We ran DFT (LDA) on MgSnN2 in P3m1 (remark: without LO-TO splitting) and found that its highest zone-center phonon is 661 cm-1.
When Cd4S3Se in P3m1 is calculated with r2SCAN+D3(BJ)-ATM (remark: without LO-TO splitting), the highest zone-center phonon is 297 cm-1.
We ran MACE-MPA-0 (machine-learned potential) on ordered PbZr0.5Ti0.5O3 in P4/mmm, No. 123 (remark: without LO-TO splitting) and found that its highest zone-center phonon is 749 cm-1.
In experiments on Si0.5Ge0.5 (diamond-type random alloy, Fd-3m), the highest zone-centre phonon is 490 cm⁻¹ (film, 300 K, Raman scattering). We ran PET-MAD-S 1.6 (machine-learned potential) on wurtzite Si0.5Ge0.5 in P63mc, No. 186 (uniaxial strain ∥ [1-100]: -2%) (remark: without LO-TO splitting) and found that its highest zone-center phonon is 417 cm-1.